Simulation summary

PBEsol gives oxygen substituting for nitrogen (ON) in a sheet of boron nitride (1 in 16) a work function of 1.43 eV.
PET-MAD-S 1.6+D3(BJ) (machine-learned potential) gives the (11-20) surface of Cd3SSeTe in P3m1 (8.8 Å film) a surface energy of 0.41 J/m2.
MEAM (force field) gives Ni3 Pd2 in Immm a shear modulus (Hill average) of 62.23 GPa and a Young's modulus (Hill average) of 167.9 GPa.
LDA gives Hf1 Se2 Sn1 Te2 in Pm (remark: doubtful: it includes the strain energy of another functional's geometry) a formation energy of -0.61 eV/atom.
PBE gives a neutral Cu interstitial in antifluorite K2O in Fm-3m (48-atom cell) a calculated gap between filled and empty levels of 0.719 eV.
PBEsol predicts that the (11-20) surface of Co3Ge2 in P-6m2 (3.9 Å film) has a work function of 4.82 eV.
PBEsol gives the (100) surface of Li2VAlO4 in Pmmn (4.0 Å film) a surface energy of 0.67 J/m2.
PBE predicts that tantalum pentoxide in Pmmn has a volume of 14.1 Å³/atom. As measured, Ta2O5 (Pmmm) has a volume of 12.73 Å³/atom (diffraction).
PBE predicts that an atomically thin sheet of tungsten ditelluride in R3m (4 layers) (remark: doubtful) has an electron affinity of 3.85 eV.
MACE-MPA-0 (machine-learned potential) predicts that bismuth substituting for tungsten (BiW) (site 3 of 3) in Nb1 Se8 W3 in Pmm2 (1 in 6) (remark: doubtful: it includes the strain energy of another functional's geometry) has a substitution energy of 3.48 eV.
PBE+D3(BJ) gives Nb1 S2 Se2 W1 in P3m1 a lattice constant a of 3.285 Å and a lattice constant c of 12.33 Å.
PBE gives neutral antisite nitrogen on the carbon sublattice (NC) in C1 N4 Si2 in Aea2 (28-atom cell, from the pure elements) (remark: doubtful: it includes the strain energy of another functional's geometry) a formation energy of 2.88 eV.
PET-MAD-S 1.6+D3(BJ) (machine-learned potential) gives SnPtS2Se2 in C2/m a shear modulus (Hill average) of 24.85 GPa, a Young's modulus (Hill average) of 62.17 GPa and a Poisson's ratio (Hill average) of 0.251.
PET-OMat-S (machine-learned potential) predicts that TaCo2Al in P4/mmm has a volume of 12.9 Å³/atom.
PBEsol gives F12 In1 Sc1 Y2 in I-42m a density of 3.136 g/cm³, a mean distance to the nearest neighbour of 2.069 Å, a lattice constant a of 5.971 Å, a lattice constant c of 16.80 Å, a mean distance from Sc to its 6 nearest neighbours of 2.047 Å and a mean distance from In to its 6 nearest neighbours of 2.116 Å.
HSE06@PBE gives a (11-20)-oriented surface of C2 Hf1 Si1 in R3m (8.3 Å film) a calculated band gap of 1.42 eV.